Calculated properties

orthorhombic Y₃ScS₆ (space group Pnnm) | r2SCAN | calculated bandgap: 0.89 eV
β-GaSe, temperature: 300, bands: hse06, carriers: holes, doping: 19 | perturbation theory (r²SCAN) | high-frequency dielectric constant used as input to AMSET: 6.8
tetragonal CuHg₂GaS₄ (space group I4̄) | HSE06 | net magnetic moment μ: 0.00 μB per atom
tetragonal Hg₂GeSiP₄ (space group I4̄) | r²SCANh | calculated bandgap: 1.52 eV
orthorhombic RbSn₃As₃ (space group Pnma) | r²SCAN+rVV10 | κ_lat along the a axis at room temperature from the phonon Boltzmann equation in r2SCAN: 0.89 W m⁻¹ K⁻¹ | r2SCAN lattice thermal conductivity κL in the b direction at room temperature from the phonon Boltzmann equation: 3.49 W m⁻¹ K⁻¹ | c-axis lattice thermal conductivity at room temperature from the Boltzmann transport equation with r2SCAN: 0.44 W m⁻¹ K⁻¹ | phonon mean-free-path at a normalised accumulated thermal conductivity of 0.5 at room temperature (Peierls–Boltzmann equation, r²SCAN): 17.9 nm | isotope-pure κph at room temperature, averaged over directions (BTE, r2SCAN): 1.64 W m⁻¹ K⁻¹ | τ_4ph⁻¹/τ_tot⁻¹ for heat-carrying modes (r2SCAN-BTE, T = 300 K): 12.0 %
MgBeSi2As4 (space group I-4) | r2SCAN | lattice thermal conductivity along the most conductive direction at room temperature (BTE, r2SCAN): 30.67 W m⁻¹ K⁻¹
GdFeO3-type TmVO₃ | r2SCAN | shear modulus: 96 GPa | elastic modulus: 249 GPa
stannite Cu2ZnSiS4 (space group I-42m) | r2SCAN | κ_lat along the a axis at room temperature from the phonon Boltzmann equation in r2SCAN: 7.82 W m⁻¹ K⁻¹ | r2SCAN lattice thermal conductivity κL in the b direction at room temperature from the phonon Boltzmann equation: 7.82 W m⁻¹ K⁻¹ | c-axis lattice thermal conductivity at room temperature from the Boltzmann transport equation with r2SCAN: 7.61 W m⁻¹ K⁻¹ | phonon mean-free-path at a normalised accumulated thermal conductivity of 0.5 at room temperature (Peierls–Boltzmann equation, r²SCAN): 194.6 nm | isotope-pure κph at room temperature, averaged over directions (BTE, r2SCAN): 7.83 W m⁻¹ K⁻¹ | Γ_4ph/Γ_total of heat-carrying phonons (r2SCAN, 300 K): 13.4 %
hexagonal ZnWN₂ (space group P6₃/mmc) | Boltzmann equation in r²SCAN | relative coherence contribution to the lattice thermal conductivity at room temperature (r2SCAN): 1.02 % | κL,max/κL,min at room temperature (r2SCAN, BTE): 3.22 | minimum over directions of the lattice thermal conductivity κl at room temperature from r2SCAN Boltzmann transport: 6.91 W m⁻¹ K⁻¹ | r2SCAN average phonon linewidth-to-frequency ratio at room temperature: 1.2 % | mean κ_lat at room temperature obtained by solving the phonon Boltzmann equation with r2SCAN force constants: 17.16 W m⁻¹ K⁻¹
cubic La₃Cu₃Sb₄ (space group I4̄3d) | r2SCAN | ρ: 7.52 g/cm^3 | energy above the convex hull of competing phases: -5 meV atom⁻¹ | E_coh per atom: 4.32 eV atom⁻¹
Cu2InGaS4 (space group I-4) | r2SCAN | ρ: 4.60 g/cm^3 | energy above the convex hull of competing phases: 4 meV atom⁻¹ | E_coh per atom: 3.77 eV atom⁻¹
NaInSi2O6 (space group C2/c) | r2SCAN | volume per atom: 11.7 A^3/atom; vs experiment: volume 11.59 Å³/atom (diffraction)
monoclinic Y₆As₅ (space group C2/m) | PBEsol | enthalpy of formation: -1.44 eV atom⁻¹
orthorhombic ZrMnSi₂ (space group Immm) | r2SCAN | inverse absorption coefficient α⁻¹ at 30.4 nm from time-dependent density functional theory: 14.8 nm | inverse absorption coefficient α⁻¹ at 58.4 nm from time-dependent density functional theory: 28.6 nm | TDDFT reflectance at 30.4 nm: 1.22 % | TDDFT reflectance at 58.4 nm: 12.5 %
monoclinic Sn₂SiS₆ (space group C2/c) | Boltzmann equation in r²SCAN+rVV10 | fractional contribution of intermode tunnelling to κph at room temperature from the phonon Boltzmann equation in r2SCAN: 23.71 % | κL,max/κL,min at room temperature (r2SCAN, BTE): 1.89 | minimum over directions of the lattice thermal conductivity κl at room temperature from r2SCAN Boltzmann transport: 0.60 W m⁻¹ K⁻¹ | mean ratio of phonon line width to phonon frequency at room temperature (DFT-BTE, r2SCAN): 3.98 % | mean κ_lat at room temperature obtained by solving the phonon Boltzmann equation with r2SCAN force constants: 0.82 W m⁻¹ K⁻¹
rhombohedral BiCu₃Mg₂O₆ (space group R3̄c), (101̄0) face | r2SCAN | surface energy per unit area: 0.87 J/m2